DFT (r2SCAN) run on orthorhombic NiNb2O6 (Pbcn, #60) finished: net spin moment = 0.22 μ_B/atom
vdW-DF3-opt2 run on spinel MnFe2O4 finished: net spin moment = 0.71 μ_B/atom [experimental value: saturation moment per atom 0.654 μB (spinel, ceramic, extrapolated to 0 K, fired at 1400 C, same for oxygen pressures 2e-4 to 2e-1 atm)]
vdW-DF-cx run on cubic CeRh3 (Pm-3m, #221) finished: net spin moment = 0.00 μ_B/atom
HSEsol run on cubic Eu (Im-3m, #229) (remark: in its own antiferromagnetic order) finished: net spin moment = 0.00 μ_B/atom
DFT-PBEsol run on orthorhombic CePt (Cmcm, #63) finished: net spin moment = 0.20 μ_B/atom
rev-vdW-DF2 run on trigonal SrMn2As2 (P-3m1, #164) (remark: in its own antiferromagnetic order) finished: net spin moment = 0.00 μ_B/atom
DFT-PBEsol run on fluorite TbO2 (Fm-3m, #225), 4f electrons in the valence (remark: in its own antiferromagnetic order) finished: net spin moment = 0.00 μ_B/atom
rVV10 run on cubic Cu12Sb4S13 (I-43m, #217) finished: net spin moment = 0.00 μ_B/atom
MS2 run on spinel FeCr2O4 (remark: in its own antiferromagnetic order) finished: net spin moment = 0.00 μ_B/atom [experimental value: saturation moment per atom 0.11 μB (spinel)]
vdW-DF3-opt2 run on cubic Laves phase GdPt2 (remark: in its own antiferromagnetic order) finished: net spin moment = 0.00 μ_B/atom [experimental value: net moment 2.33 μB/atom (roughly, by magnetic measurements)]
B3LYP run on triclinic CuSO4·5H2O (P-1, #2) finished: net spin moment = 0.05 μ_B/atom
HSE06+D3 run on Heusler Pd2HfGa finished: net spin moment = 0.00 μ_B/atom
DFT (r2SCAN) run on zircon-type CeVO4 finished: net spin moment = 0.17 μ_B/atom
HSEsol run on inverse spinel CuFe2O4 (Imma, #74) finished: net spin moment = 0.14 μ_B/atom [experimental value: CuFe2O4 (inverse spinel): saturation moment per atom 0.186 μB (0 K)]
r2SCAN+D4 run on orthorhombic perovskite SmFeO3 (remark: in its own antiferromagnetic order; 4f moments left out) finished: net spin moment = 0.00 μ_B/atom [experimental value: saturation moment per atom 0.0082 μB (orthoferrite, in a saturating field, weak ferromagnetic moment of canted antiferromagnet)]
B3LYP run on UAl3 (Pm-3m) (remark: in its own antiferromagnetic order) finished: net spin moment = 0.00 μ_B/atom